Simulation summary

| Formula | Symmetry | Case | Functional | Remark | Result | experimental value |
|---|---|---|---|---|---|---|
| Mg2Zn3O5 | I4/mmm | - | PET-OMAD-S+D3(BJ) (machine-learned potential) | - | mean lattice thermal conductivity at 300 K 12.40 W/(m K); lattice thermal conductivity across the c axis at 300 K 13.53 W/(m K); mean lattice thermal conductivity at 300 K with a single isotope of each element 12.63 W/(m K) | - |
| BaCaMg | P4/nmm | - | GGA-PBEsol | - | volume 39.6 Å³ per atom | - |
| CuPbBi | F-43m | P = 3 GPa | GGA-PBEsol | without LO-TO splitting | highest zone-center phonon 116 cm⁻¹ | - |
| Sr6Sb2AsBr3 | C2/m | - | r²SCAN | - | calculated band gap 1.53 eV | - |
| Zr4Hf3TiGe4 | I-42m | - | r²SCAN | - | density 8.804 g/cm³; mean distance to the nearest neighbour 2.804 Å; lattice constant a 5.555 Å; lattice constant c 15.14 Å; mean distance from the Hf site to its 8 nearest neighbours 2.808 Å | - |
| Ba2AgCuS4 | P4/mmm | - | GGA-PBEsol | - | density of states within about 0.2 eV of the Fermi level 0.336 states/eV per atom; shear modulus (Hill average) 27.38 GPa; Young's modulus (Hill average) 70.43 GPa; Poisson's ratio (Hill average) 0.286; longitudinal speed of sound in a polycrystal 4.377 km/s; transverse speed of sound in a polycrystal 2.396 km/s | - |
| WCrMo | Fmm2 | - | TM | - | density of states within about 0.4 eV of the Fermi level 0.643 states/eV per atom; energy of mixing from WCr2 and WMo2 in the I4/mmm structure 37.62 meV/atom | - |
| ZrTiGe2O8 | C222 | - | GAM | - | formation energy -2.07 eV per atom | - |
| AlZr2Sn | I4/mmm | - | HSE | - | lowest optical phonon at the zone centre (negative if imaginary) 124.0 cm⁻¹ | - |
| Cu3In | P63/mmc | - | HISS+SOC | - | density of states within about 0.2 eV of the Fermi level 0.265 states/eV per atom | - |
| Ga7Sb5As2 | R3m | - | PET-MAD-S 1.6 (machine-learned potential) | - | lowest optical phonon at the zone centre (negative if imaginary) 28.35 cm⁻¹ | - |
| SrCaSb2O4Cl2 | Amm2 | - | MACE-MPA-0+D3(BJ) (machine-learned potential) | without LO-TO splitting | highest zone-center phonon 603 cm⁻¹ | - |
| MgInAlO4 | Imma | - | r²SCAN+D3(BJ)-ATM | - | electron effective mass 0.32 electron masses | - |
| NaLiSrSiO4 | I-4 | under biaxial strain of -3% in the (001) plane | r²SCAN+D4 | - | energy relative to the unstrained cell 10.70 meV/atom; mean in-plane stress, positive in tension -4.703 GPa | - |
| WSeS | P-6m2 | (2+2) SL | rVV10 | - | mean lattice thermal conductivity at 300 K 54.63 W/(m K); lattice thermal conductivity across the c axis at 300 K 80.95 W/(m K); mean lattice thermal conductivity at 300 K with a single isotope of each element 64.79 W/(m K) | - |
| Al2BPAs2 | P3m1 | P = 6 GPa | r²SCAN | - | volume 18.0 Å³ per atom | - |
| Ba2Pb3SnS6 | C2 | - | GGA-PBEsol | - | highest zone-centre vibration of the computed cell 242.6 cm⁻¹ | - |
| K3RbMgAs2 | R3m | - | r²SCAN | - | lowest optical phonon at the zone centre (negative if imaginary) 37.41 cm⁻¹ | - |
| TaNi | P4/nmm | - | DFT-LDA | - | volume 13.8 Å³ per atom | - |
| cubic CaZrO3 | Pm-3m | - | r²SCAN | - | volume 13.9 Å³ per atom | volume = 12.99 Å³/atom (diffraction) |
| PbCdSSe | P6_3mc | constrained to the HgCdSSe lattice | DFT-LDA | without LO-TO splitting | highest zone-center phonon 336 cm⁻¹ | - |
| ZnTl2SnAs4 | I-42m | - | PET-OMat-S (machine-learned potential) | - | formation energy -0.02 eV per atom | - |
| CaZn3Al4 | P4/mmm | - | PET-MAD-S 1.6 (machine-learned potential) | - | formation energy -0.22 eV per atom | - |
| Tl3BiTe4 | I4/mmm | - | OFR2 | - | density of states within about 0.2 eV of the Fermi level 0.500 states/eV per atom | - |